Calculated properties

Calculations on Be₂LaScO₅ (space group Cc, no. 9) with HSEsol yield a calculated band gap Eg of 5.8 eV.
Calculations on MgZnTe₂ (space group P4̄m2, no. 115) with DFT (PBE) yield a calculated band gap Eg of 1.5 eV.
With HSEsol, we obtain for the (100) surface of NbAs (space group I41md) (6.9 Å film) a calculated band gap Eg of 0.0 eV. Measurements on bulk NbAs (I41md) find a band gap of 0 eV (metallic, no gap).
Calculations on TiCrN₂ (space group P6̄, no. 174) with RPBE yield a calculated band gap Eg of 0.0 eV.